DFT results

Formula & Space group & Case & Method & Result & experiment \\
\hline
Cu1 In1 S4 Sn1 & No. 82 & - & hybrid DFT (HSE06) & computed smallest direct gap 1.862 eV & Cu1 In1 S4 Sn1 (I-4): band gap = 1.4 eV (nanostructure, UV-vis absorption) \\
In2S3 & Imm2 & +2% uniaxial strain along [100], other dimensions held & HSE12 & computed smallest direct gap 2.268 eV & unstrained In2S3 (β, I41/amd): smallest direct gap = 2.03 eV (300 K, optical) \\
tetragonal BaO$_2$ & - & applied [001]–[110] shear of +2.4% & hybrid DFT (HSE06) & computed smallest direct gap 3.850 eV & - \\
Al1 As2 B2 P1 & No. 44 & +2% strain along the [010] axis, no transverse cell relaxation & GW (G₀W₀@PBE) & computed smallest direct gap 1.839 eV & - \\
MgHgTe2 & Pmn21 & at 1 GPa & hybrid DFT (HSE06) & computed smallest direct gap 1.407 eV & - \\
As2 Li4 Sr1 & No. 166 & - & r2SCAN+D3(BJ) & computed smallest direct gap 1.957 eV & - \\
ordered PbSe$_{0.75}$S$_{0.25}$ & No. 8 & - & optB88-vdW & computed smallest direct gap 1.076 eV & - \\
Cs1 I3 Pb1 & No. 167 & - & DD-RSH-CAM & computed smallest direct gap 2.599 eV & - \\
Ba1 Bi1 F1 Mg1 & No. 129 & under biaxial strain of +1% in the (001) plane & PBE0 & computed smallest direct gap 2.222 eV & unstrained Ba1 Bi1 F1 Mg1 (LaOAgS-type (1111) tetragonal, P4/nmm): band gap = 0.9 eV (powder, diffuse reflectance) \\
Mg2 O4 Si1 & No. 36 & - & hybrid DFT (HSE06) & computed smallest direct gap 6.794 eV & Mg2 O4 Si1 (forsterite, Pnma): band gap = 8.7 eV (300 K, normal-incidence specular reflectance) \\
SnTe2 & Fdd2 & - & DSH & computed smallest direct gap 1.913 eV & - \\
scheelite-type CaMoO$_4$ & - & under biaxial strain of +0.5% in the (110) plane & hybrid DFT (HSE06) & computed smallest direct gap 5.057 eV; energy relative to the unstrained cell 0.276 meV/atom; mean in-plane stress, positive in tension 0.681 GPa & unstrained CaMoO4 (I41/a): band gap = 3.87 eV (powder, optical band gap) \\
Al4 As4 Cd1 S1 & No. 160 & - & hybrid DFT (HSE06) & computed smallest direct gap 2.410 eV & - \\
Ag1 Ga2 Li1 Te4 & No. 82 & +3.6% strain along the [110] axis, no transverse cell relaxation & vdW-DF3-opt1 & computed smallest direct gap 0.849 eV & - \\
CuAu-ordered InGaP2 & P-4m2 & +1% uniaxial strain along [001], other dimensions held & DD-r2SCANH & computed smallest direct gap 1.729 eV & unstrained Ga0.5In0.5P (alloy, F-43m): band gap = 1.9 eV (298 K, direct, random alloy (disordered Ga/In)) \\
F2 La1 S2 Sb1 & No. 31 & (001)-plane biaxial strain: +2.25%, cell clamped out of plane & DFT-PBEsol & computed smallest direct gap 1.665 eV & - \\
Br2 Cl3 I1 Rb2 S1 & No. 42 & - & DFT-PBEsol & computed smallest direct gap 1.479 eV & - \\
hexagonal LiO & - & under biaxial strain of -0.8% in the (10-10) plane & LAK & computed smallest direct gap 3.061 eV & unstrained LiO (P63/mmc): optical gap = 3.0 eV (powder, 295 K, UV/Vis diffuse reflectance) \\
Ca2 Sr1 Te3 & No. 164 & - & DFT-PBEsol & computed smallest direct gap 2.388 eV & - \\
ordered Mg$_{0.2}$Cd$_{0.2}$Zn$_{0.6}$S & No. 160 & uniaxially strained by +1% along [1-100] & DFT (LDA) & computed smallest direct gap 1.432 eV & - \\
monoclinic HfO2 & P21/c & +3% uniaxial strain along [001] & GW (G₀W₀@HSE06) & computed smallest direct gap 6.345 eV & unstrained HfO2 (monoclinic, P21/c): smallest direct gap = 5.61 eV (powder, 300 K, diffuse reflectance) \\
Ba3SnS4 & Pmm2 & at 4 GPa & HSE12s+SOC & computed smallest direct gap 1.535 eV & - \\
Hf1 Pt2 S4 Se2 & No. 164 & - & hybrid DFT (HSE06) & computed smallest direct gap 1.722 eV & - \\
Mg2 O4 Ti1 & No. 55 & - & DFT-PBEsol & computed smallest direct gap 2.556 eV & - \\
Ag2 Cd1 S1 Sn1 Te3 & No. 8 & uniaxially strained by -3% along [010] & hybrid DFT (HSE06) & computed smallest direct gap 0.421 eV & - \\
Lu2 S3 & No. 148 & - & DFT (LDA) & computed smallest direct gap 2.452 eV & - \\
Al1 As4 B1 Ga1 In1 & No. 6 & same cell size and shape as InGaBAlP$_4$ & DFT (r2SCAN) & computed smallest direct gap 0.356 eV & - \\
ordered CdSe$_{0.5}$Te$_{0.5}$ & No. 115 & uniaxially strained by -0.75% along [001] & hybrid DFT (HSE06) & computed smallest direct gap 1.333 eV; energy relative to the unstrained cell 0.171 meV/atom; uniaxial stress, positive in tension -0.190 GPa & - \\
rhombohedral BiFeO$_3$ & No. 161 & - & DFT (r2SCAN) & computed smallest direct gap 1.951 eV & - \\
SnC & P3m1 & - & TASK & computed smallest direct gap 1.333 eV & - \\
CdI2-type SnSe$_2$ & - & applied [11-20]–[1-100] shear of +3% & HSE06+D3 & computed smallest direct gap 1.950 eV; energy relative to the unstrained cell 3.560 meV/atom; shear stress 1.197 GPa & unstrained SnSe2 (CdI2 type, P-3m1): smallest direct gap = 1.97 eV (single crystal, 77 K, allowed direct transitions, optical absorption edge) \\
ordered In$_{0.5}$Ga$_{0.5}$YN$_2$ & No. 160 & - & HISS & computed smallest direct gap 2.293 eV & - \\